Within r²SCAN, MgCdZn3Se5 [R3m, rhombohedral] is found to have a calculated band gap of 1.55 eV.

Within GGA-PBEsol, HfMoN2 [P-6m2, hexagonal] ((0001) biaxial strain, ε = -1.5%) is found to have a density of states within about 0.2 eV of the Fermi level of 0.381 states/eV per atom, a mean Fermi velocity of 4.736 10⁵ m/s, an energy relative to the unstrained cell of 10.39 meV/atom and a mean in-plane stress, positive in tension of -9.532 GPa.

Within GGA-PBEsol, Fe7Ru [P-6m2, hexagonal] is found to have a lowest optical phonon at the zone centre (negative if imaginary) of 158.7 cm⁻¹.

Within Stillinger-Weber (force field), Cd5ZnS3Se3 [P3m1, trigonal] is found to have a lowest optical phonon at the zone centre (negative if imaginary) of 38.00 cm⁻¹.

RuCuAl [F-43m, cubic] was studied in RPBE, where its formation energy equals 0.21 eV/atom.

MgGeO3 [R32, rhombohedral] was studied in MACE-MPA-0+D3(BJ) (machine-learned potential), where its lowest optical phonon at the zone centre (negative if imaginary) equals 206.9 cm⁻¹.

ordered W0.5Mo0.5 [Cmmm, orthorhombic] was studied in GGA-PBE, where its density of states within about 0.2 eV of the Fermi level equals 0.542 states/eV per atom.

Within GFN1-xTB (tight binding), ordered In0.5Ga0.5As [P3m1, trigonal] is found to have a volume of 25.2 Å³/atom.

Within PW91, hcp Ru [P63/mmc, hexagonal] (remark: without LO-TO splitting) is found to have a highest zone-center phonon of 248 cm-1.

Within PBE+D3(BJ), HgBiO2 [P63/mmc, hexagonal] is found to have a lattice constant a of 3.614 Å, a lattice constant c of 13.87 Å, a density of 9.350 g/cm³, a mean distance to the nearest neighbour of 2.294 Å and a shortest distance from Bi to another atom of 2.413 Å.

Within SevenNet-l3i5+D3(BJ) (machine-learned potential), InAlSe3 [Cm, monoclinic] is found to have a volume of 24.1 Å³/atom.

InGaAl2Sb4 [P-42m] was studied in GGA-PBEsol (remark: without LO-TO splitting), where its highest zone-center phonon equals 311 cm-1.

W2S3Se [P-3m1] was studied in HSE06@PBE, where its calculated band gap equals 1.12 eV.

In the lab, PbTiO3 (tetragonal perovskite, P4mm) shows a highest zone-centre phonon of 626.8 cm⁻¹ (ceramic, 300 K, unpolarised Raman). cubic PbTiO3 [Pm-3m, cubic] was studied in GGA-PBEsol (remark: without LO-TO splitting), where its highest zone-center phonon equals 485 cm-1.

As measured, unstrained PbZrO3 (Amm2) has a volume of 14.36 Å³/atom (diffraction). Within PET-MAD-S 1.6 (machine-learned potential), PbZrO3 [Amm2, orthorhombic] ((001) biaxial strain, ε = +2%) is found to have a volume of 15.0 Å³/atom.

ordered In0.75Ga0.25P [P-43m, cubic] was studied in GGA-PBE, where its bulk modulus equals 63 GPa.

Sc4YN5 [I4/mmm, tetragonal] (ε_[001] = -0.5%, uniaxial) was studied in GGA-PBEsol, where its volume equals 11.8 Å³/atom.

PdSbI [Pca21, orthorhombic] ((001) biaxial strain, ε = -4.5%) was studied in rev-vdW-DF2, where its volume equals 26.3 Å³/atom.

NaLiTa2O6 [Fm-3m, cubic] was studied in GGA-PBE (remark: doubtful), where its hole mass (harmonic mean over directions) equals 1.600 m_e.

Ta2Nb3N5 [R-3m] (at 10 GPa) was studied in optB88-vdW, where its calculated band gap equals 0.00 eV.

Within LDA, AlB5N6 [R32, rhombohedral] (remark: doubtful: it includes the strain energy of another functional's geometry) is found to have a formation energy of -1.36 eV/atom.

Within RPBE, Li2PdO2 [Immm, orthorhombic] ((100) biaxial strain, ε = +2%) (remark: without LO-TO splitting) is found to have a highest zone-center phonon of 536 cm-1.

Within r2SCAN+D4, an ultrathin sheet of Ga4TeSeS2 (remark: without LO-TO splitting) is found to have a highest zone-center phonon of 342 cm-1.

Within GGA-PBEsol, ordered Ga0.75Al0.25N [Pm, monoclinic] ((001) biaxial strain, ε = -0.75%) is found to have an energy relative to the unstrained cell of 1.601 meV/atom and a mean in-plane stress, positive in tension of -2.972 GPa.